Simulation summary

SCAN gives wurtzite-stannite Cu$_{2}$MgSiS$_{4}$ an average volume per atom of 18.5 Å3/atom. Experiment gives it a volume of 18.83 Å³/atom (293 K, diffraction).
rev-vdW-DF2 gives Y3Fe5O12 (Ia-3d) an average volume per atom of 11.7 Å3/atom. In experiments on it, the volume is 11.84 Å³/atom (diffraction).
r²SCANh gives orthorhombic platinum monosilicide (No. 62) an average volume per atom of 14.9 Å3/atom. In the lab, it shows a volume of 14.95 Å³/atom (diffraction).
LAK gives inverse spinel diiron nickel tetraoxide (No. 74) an average volume per atom of 10.6 Å3/atom.
MACE-MPA-0 (a learned potential that was trained on PBE), at its own relaxed structure and not DFT's predicts that rhombohedral dibismuth triselenide has an average volume per atom of 31.1 Å3/atom. As measured, it has a volume of 28.38 Å³/atom (diffraction).
PBE0 gives LiNO3 (R-3c) an average volume per atom of 9.7 Å3/atom.
r²SCAN+D4 gives AlTi$_{4}$N$_{3}$ (No. 194) an average volume per atom of 11.2 Å3/atom. Experimentally, it has a volume of 11.33 Å³/atom (diffraction).
B3LYP gives potassium metaborate (KBO$_{2}$) (No. 167) an average volume per atom of 14.9 Å3/atom. Experimentally, it has a volume of 14.37 Å³/atom (diffraction).
PBE+D3 gives praseodymium orthoaluminate (PrAlO$_{3}$) (No. 167) an average volume per atom of 10.8 Å3/atom. As measured, PrAlO3 (R-3c) has a volume of 10.78 Å³/atom (diffraction).
SCAN predicts that monoclinic hafnium(IV) oxide (No. 14) has an average volume per atom of 11.4 Å3/atom. In experiments on it, the volume is 11.53 Å³/atom (diffraction).
LDA predicts that scheelite-type calcium molybdenum oxide has an average volume per atom of 12.2 Å3/atom. Experimentally, CaMoO4 (I41/a) has a volume of 12.98 Å³/atom (diffraction).
BLYP gives geikielite (magnesium titanium trioxide) an average volume per atom of 10.8 Å3/atom. Measurements on it find a volume of 10.25 Å³/atom (diffraction).
r²SCANh gives thulium(III) phosphate (TmPO$_{4}$) (No. 141) an average volume per atom of 11.4 Å3/atom. In the lab, it shows a volume of 11.62 Å³/atom (diffraction).
SCAN predicts that LiAlSi2O6 (C2/c) has an average volume per atom of 9.7 Å3/atom. In experiments on it, the volume is 9.71 Å³/atom (293 K, diffraction).
BLYP predicts that ytterbium hexaboride (YbB$_{6}$) (No. 221) has an average volume per atom of 10.2 Å3/atom.
SCAN predicts that hexagonal close-packed elemental thallium has an average volume per atom of 29.6 Å3/atom. When it is measured, the volume is 28.57 Å³/atom (297 K, diffraction).
revPBE predicts that TiCl4 (P21/c) (remark: it relaxed far from the starting structure) has an average volume per atom of 63.6 Å3/atom. Experimentally, TiCl4 (P21/c) has a volume of 29.62 Å³/atom (150 K, diffraction).
AM05 gives A15 V3Sn (Pm-3n) an average volume per atom of 14.7 Å3/atom. Experiment gives it a volume of 15.23 Å³/atom (diffraction).
r2SCAN predicts that L12 FePd$_{3}$ has an average volume per atom of 14.5 Å3/atom.
PET-MAD (a learned potential that was trained on r²SCAN), at its own relaxed structure and not DFT's predicts that B11 ZrAg has an average volume per atom of 20.1 Å3/atom. When it is measured, the volume is 19.85 Å³/atom (diffraction).
HSE06+D3 gives LiEuPSe$_{4}$ (No. 40) an average volume per atom of 24.1 Å3/atom.
rVV10 predicts that TbIG (TbIG) has an average volume per atom of 12.2 Å3/atom. When it is measured, the volume is 12.02 Å³/atom (diffraction).
SCAN gives CsCdInTe3 (C2/c) an average volume per atom of 40.9 Å3/atom. Measurements on it find a volume of 39.58 Å³/atom (293 K, diffraction).
rev-vdW-DF2 predicts that Na2IrO3 (C2/m) has an average volume per atom of 11.4 Å3/atom.